Bi₃GeS₆ (R3̄) was studied in HSE06 hybrid DFT, where its computed smallest direct gap equals 0.62 eV.
ordered Hg₀.₅Zn₀.₅S (R3m) was studied in HSE06 hybrid DFT, where its computed smallest direct gap equals 1.42 eV and its computed band gap with SOC equals 1.41 eV.
Cs₂GeSe₄ (C2/m) was studied in HSE06 hybrid DFT, where its computed smallest direct gap equals 2.66 eV.
Within DFT-LDA, GaSb is found to have a computed smallest direct gap of 0.07 eV and a computed band gap with SOC of 0.00 eV. As measured, GaSb (F-43m) has a band gap of 0.67 eV (zincblende, 300 K) and a band gap of 0.68 eV (300 K).
Within HSE06 hybrid DFT, Rb₄SrI₆ (R3̄c) is found to have a computed smallest direct gap of 4.83 eV.
In₄SnSe₈ (P4̄) was studied in HSE06 hybrid DFT, where its computed smallest direct gap equals 1.56 eV and its computed band gap with SOC equals 1.45 eV.
Within HSE06 hybrid DFT, pyrargyrite Ag₃SbS₃ is found to have a computed smallest direct gap of 2.14 eV and a computed band gap with SOC of 1.45 eV. Experiment gives Ag3SbS3 (R3c) a band gap of 1.84 eV (pyrargyrite, powder, diffuse reflectance spectroscopy).
Within HSE06 hybrid DFT, CaHf₄N₆ (C2/m) is found to have a computed smallest direct gap of 2.71 eV and a computed band gap with SOC of 2.58 eV.